DFT results

PBE run on potassium manganese zirconium fluoride (KMnZrF₇) [Cmcm] finished: V/N = 15.4 Å3/atom
r2SCAN run on UNCl [P4/nmm] finished: largest atomic magnetic moment = 1.69 Bohr magnetons, magnetization = 0.00 T, energy by which FM order is favored over the best competing order = -89 meV per magnetic atom
HSE06 run on CuSi₂P₃ [Imm2] finished: theoretical band gap = 0.29 eV
r2SCAN+rVV10 run on TlInP₂Se₆ [R3̄] finished: V/N = 27.9 Å3/atom; vs measured: TlInP2Se6 (P-1): volume 26.06 Å³/atom (175 K, diffraction)
r2SCAN+rVV10 run on manganese thorium oxide (MnThO) [P4/nmm] finished: ρ = 8.29 g cm⁻³, cohesive energy per atom = 6.02 eV atom⁻¹, D(E_F) = 0.413 per eV per atom
r2SCAN+U+rVV10 run on ZrMoI₂Br₄ [C2/m] finished: largest atomic magnetic moment = 1.68 Bohr magnetons, magnetization = 0.09 T, energy by which FM order is favored over the best competing order = 2 meV per magnetic atom
r2SCAN+rVV10 run on BaMg5Sb4 [Pmmn] finished: E_form = -0.69 eV atom⁻¹
r2SCAN+D4 run on Si₂H₅Cl₂ [P1] finished: E_form = -0.40 eV atom⁻¹
r2SCAN run on CsAl(CO₃)₂ [R3̄c] finished: E_form = -2.08 eV atom⁻¹
HSE06 run on barium yttrium cobalt oxide (BaYCo₂O₅) [P4/nmm] finished: theoretical band gap = 1.60 eV
r2SCAN run on calcium tin sulfide (Ca₃SnS₄) [Pmn2₁] finished: magnetization M = 0.00 μB/atom
PBE run on ZnTiN2 [Pna21] finished: V/N = 12.2 Å3/atom